Simulation summary

Task: estimate the DFT-PBEsol result for TiNb2N3 (C2/m) (+1.5% biaxial strain in the (001) plane, other dimensions held).
Answer: mean distance to the nearest neighbour 2.142 Å, shortest distance from Ti to its first shell of neighbours 2.108 Å and longest distance from Ti to its first shell of neighbours 2.151 Å

Task: estimate the DFT-PBEsol result for K2BaGeO4 (I-4) (at 6 GPa).
Answer: mean electron mass 0.42 electron masses

Task: estimate the MACE-MPA-0 (machine-learned potential) result for HfSc3N4 (Pm-3m).
Answer: energy of formation -2.00 eV per atom

Q: What does DFT-PBEsol give for ordered InP0.4Sb0.6 (Imm2) (+2% uniaxial strain along [010], other dimensions held)?
A: The energy relative to the unstrained cell is 3.285 meV/atom and the uniaxial stress, positive in tension is 1.708 GPa.

Task: estimate the CHGNet 0.3.0 (machine-learned potential) result for alpha-Sn.
Answer: volume 36.9 Å³ per atom
In the lab, it shows a volume of 34.19 Å³/atom (diffraction).

Task: estimate the DFT-PBEsol result for CoNiCu2 (P4mm).
Answer: net moment 0.51 μB per atom

Task: estimate the PET-OMat-S (machine-learned potential) result for TaVB2 (R-3m).
Answer: energy of formation -0.51 eV per atom

Task: estimate the DFT (LDA) result for NaMnAs (P4/nmm) (-2.4% biaxial strain in the (110) plane).
Answer: net moment 0.00 μB per atom

Q: What does DFT-PBE give for a 2D sheet of SnSe (+1.5% biaxial strain in its plane)?
A: The theoretical band gap is 0.87 eV.

Task: estimate the DFT-PBEsol result for Ca2CoAg (P4/mmm) (-2% biaxial strain in the (001) plane).
Answer: net moment 0.06 μB per atom

Task: estimate the WC result for GeS (P63mc) (remark: doubtful: it includes the strain energy of another functional's geometry).
Answer: energy of formation -0.11 eV per atom
When GeS (orthorhombic, Pnma) is measured, the formation enthalpy is -0.358 eV/atom.

Q: What does DFT-PBE give for hexagonal close-packed Pt?
A: The volume is 15.7 Å³ per atom.
As measured, Pt (Fm-3m) has a volume of 15.09 Å³/atom (diffraction).

Q: What does PET-MAD-S 1.6 (machine-learned potential) give for SnHgSe2 (R-3m)?
A: The volume is 25.4 Å³ per atom.

Q: What does PET-OMat-S (machine-learned potential) give for Ag6SiCrO8 (R3) (remark: without LO-TO splitting)?
A: The top optical phonon is 880 cm⁻¹.

Q: What does PBE+U give for Cd3Cr4O6F6 (I-43m)?
A: The net moment is 0.63 μB per atom.

Q: What does DFT-PBE give for ZnO?
A: The lattice constant a is 3.287 Å, the lattice constant c is 5.306 Å, the density is 5.444 g/cm³, the mean distance to the nearest neighbour is 2.003 Å, the shortest distance from Zn to its first shell of neighbours is 2.003 Å and the longest distance from Zn to its first shell of neighbours is 2.011 Å.
Measurements on it find a = 3.25, c = 5.206 Å and a density of 5.606 g/cm³ (zincite).